Calculated properties

With r2SCAN, we obtain for W2S3 (P21/m, no. 11) ((001) in-plane biaxial strain of +0.5%) a density of states within about 0.2 eV of the Fermi energy of 0.305 states/eV per atom, a strain energy E_s of 0.528 meV per atom and a mean biaxial stress (tension positive) of 1.170 GPa.

With HSE06+D3(BJ), we obtain for CH3SiNO (Pnma) (at 6 GPa) a min. optical phonon freq. at Γ (imag. as negative) of 81.98 cm^-1.

With HSE06, we obtain for AlB6As7 (R3, no. 146) a ΔH_f of -0.10 eV per atom.

Calculations on lead metagermanate (Pmmn, no. 59) with r²SCAN+rVV10 yield an optical absorption threshold at 10 per micron of 3.813 eV, an optical reflectance for 589 nm light of 16.64 %, a refractive index at 589 nm of 2.378, an extinction coefficient κ (λ = 589 nm) of 0.000, a refractive index at 193 nm of 2.367 and an extinction coefficient κ (λ = 193 nm) of 1.158. Experimentally, PbGeO3 (phase not stated) has a refractive index of 2.042 (mean index).

With r²SCANh, we obtain for NS2 (P42nm, no. 102) (at a pressure of 4 GPa) a calculated direct band gap of 2.002 eV.

Calculations on KInMo2O8 (P-3m1) with PBEsol yield a volume of 17.7 Å3/atom. In the lab, KInMo2O8 (Pnma) shows a volume of 15.81 Å³/atom (diffraction).

Calculations on Cd3ZnS3Te (P3m1, no. 156) (at a pressure of 4 GPa) with r2SCAN yield a volume of 24.6 Å3/atom.

With MACE-MPA-0+D3(BJ) (machine-learned potential), we obtain for BaLuAgS3 (Cmcm, no. 63) a volume of 22.8 Å3/atom.